## ZrNiSi4 [R-3m]
PET-OMat-S (machine-learned potential) results
bulk elastic modulus: 121 GPa

## ordered Ba0.5Sr0.5TiO3 [P4/mmm, No. 123]
GGA-PBE results
calculated minimum vertical band gap: 2.058 eV
experimental value: Ba0.5Sr0.5TiO3 (alloy, Pm-3m): smallest direct gap 3.96 eV (film, optical transmittance)

## MgCdIn4O8 [F-43m], -3% uniaxial strain along [110]
GGA-PBEsol results
cell volume per atom: 13.3 A^3/atom

## GeHf5N8 [R-3m, No. 166]
PET-OMat-S (machine-learned potential) results
G_VRH: 70.21 GPa
Hill Young's modulus EH: 188.9 GPa
second-order elastic constant C11: 349.3 GPa
second-order elastic constant C12: 155.7 GPa
second-order elastic constant C13: 128.1 GPa
second-order elastic constant C33: 313.3 GPa

## NiPd3Pt4Si8 [Pm, No. 6]
MACE-MPA-0 (machine-learned potential) results
G_VRH: 67.14 GPa
Hill Young's modulus EH: 177.8 GPa
Poisson's ratio (Hill): 0.324
aggregate compressional wave velocity VP: 5.140 km/s
polycrystalline transverse sound velocity: 2.621 km/s
Debye temperature derived from elastic moduli: 357.0 K

## Nb7NiSi8 [Pm]
GGA-PBEsol results
cell volume per atom: 14.8 A^3/atom

## TaSi2CGe2 [Imm2]
GGA-PBEsol results
E_form: 0.27 eV/atom

## CoCr2O4 [F-43m], -2.25% biaxial strain in the (111) plane
SCAN results
net spin moment: 0.86 Bohr magnetons per atom
experimental value: unstrained CoCr2O4 (spinel, Fd-3m): saturation moment per atom 0.0257 μB (4 K)